crystal & symmetry & system & method & remark & theoretical VBM–CBM gap [eV] & experiment \\
\hline
RuCoNiAl₃ & P4mm & biaxial ε_∥ = +1%, (110) plane & HSE03 & - & 0.0 & - \\
AcZn₂PN₄ & I-42m & biaxial ε_∥ = +2.25%, (100) plane & SCAN0 & - & 3.5 & - \\
Sc₂InN₃ & P-3m1 & +0.5% uniaxial deformation along [0001] & HSE & - & 2.1 & - \\
anatase-type ZrO₂ & I4₁/amd & P = 12 GPa & r²SCAN & - & 4.6 & ZrO2 (phase not stated) at ambient pressure: band gap = 5.83 eV \\
MgLaZn₂Cd & I-4m2 & lattice parameters set to MgLaZn₂In values & GGA-PBEsol & - & 0.0 & - \\
TaPd2Ni & P4/mmm & -3.6% biaxial strain in the (001) plane, other dimensions held & r²SCAN+rVV10 & - & 0.0 & - \\
Sc₃BiSeTe₅ & Cm & - & HSE & - & 1.3 & - \\
B19 TiPd & - & (100)-plane biaxial strain: +2.4%, cell clamped out of plane & HSE & - & 0.0 & - \\
CdHgZn₅O₇ & R3m & - & N12 & - & 0.0 & - \\
CsBeAs & P-6m2 & - & revPBE0 & - & 2.1 & - \\
ordered K₂Se₀.₅Te₀.₅ & R-3m & lattice parameters set to Rb₄SeTe values & DD-r²SCANH & - & 3.5 & - \\
Mg2Si & Fm-3m & - & HSE12s & - & 0.5 & band gap = 0.77 eV (antifluorite, 0 K) \\
Pb₂Sn₂SeTe₃ & R3m & - & HSE & - & 0.7 & - \\
CdI2-type VI₂ & - & - & DD-r²SCANH & - & 3.8 & - \\
RbNaLi₂Te₂ & P4mm & - & HSE12 & - & 2.9 & - \\
Ti₄Rh & R-3m & - & HSE12s & - & 0.0 & - \\
RbKO & F-43m & - & DD-r²SCANH & - & 4.1 & - \\
Cu3AsSeS3 & R3m & - & HSE12 & doubtful & 0.3 & - \\
SrTiF₅ & C2/c & - & PBEsol+DMFT & doubtful: the run may have ended in a false, metastable or unconverged electronic or spin state & 0.6 & - \\
Sc₄PdNi₂Cu & R-3m & - & r²SCAN+SOC & - & 0.0 & - \\
TiAl₃ & P-1 & - & HSE & - & 0.0 & TiAl3 (phase not stated): band gap = 0 eV (metallic, no gap) \\
LiO & P4₂/mnm & biaxial ε_∥ = -2%, (001) plane & RS-DDH & - & 7.6 & unstrained LiO (P63/mmc): optical gap = 3.0 eV (powder, 295 K, UV/Vis diffuse reflectance) \\
Ba₂InSn₃ & Cm & - & BEEF-vdW & - & 0.0 & - \\
MoF₃ & C2/m & - & r²SCAN0 & - & 2.0 & - \\